DFT results

According to the Hubbard-I limit (on PBEsol, with multiplets scaled to measurement), Sm2Mg3Cd [P-3m1, trigonal] has an unoccupied 4f state energy measured from the Fermi energy of 0.65 eV and a rare-earth valence (Hubbard-I) of 3.